Calculated properties

compound  space group  system  method  remark  calculated band-gap energy [eV]  measured
zinc-blende CdTe  F-43m  +3% uniaxial strain along [001], other dimensions held  r2SCAN  -  1.0  unstrained CdTe (F-43m): band gap 1.47 eV (300 K)
Al3 Cu2 Ni1  P4/mmm  -  LDA  -  0.0  -
Ag2 Li1 Si1  Fm-3m  -  WC  -  0.0  -
rock-salt TiN  Fm-3m  +0.5% biaxial strain in the (110) plane  PBEsol  -  0.0  unstrained TiN (rock-salt (B1), Fm-3m): band gap 0 eV (a metal, no gap)
rock-salt strontium oxide  Fm-3m  (111)-plane biaxial strain: +1%, cell clamped out of plane  HSE06@PBE  -  5.0  unstrained SrO (Fm-3m): band gap 5.7 eV
2H-LiNbS2  P63/mmc  -  PBEsol  -  0.7  -
titanium diphosphide  P6/mmm  -  PBE  -  0.0  -
zinc-blende ZnSe  F-43m  at 1 GPa  LDA  -  1.2  ZnSe (zincblende, F-43m) at ambient pressure: band gap 2.67 eV
rock-salt sodium chloride  -  P = 8 GPa  GW (G₀W₀@PBEsol)  -  8.9  NaCl (NaCl structure, Fm-3m) at ambient pressure: band gap 8.6 eV
Cl3 Cs2 Rb1  P-3m1  -  GW (G₀W₀@PBE)  -  7.7  -
H2 K1 Rb1  P4/mmm  -  LDA  -  2.4  -
Ca1 Mg2 Sb2  P-3m1  P = 2 GPa  PBEsol  -  0.6  -
Br1 K1 O3  R3m  -  revPBE  doubtful: it relaxed to a cell whose proportions differ from the given one's by over 8%  4.0  -
Ta2NbN3  P-6  -  PBEsol  -  0.0  -
SrPbW2O8  I-4  -  PBEsol  -  3.4  -
half-Heusler LiMgP  F-43m  -  WC  -  1.4  optical gap 2.43 eV (taken as a direct gap, at an unstated temperature)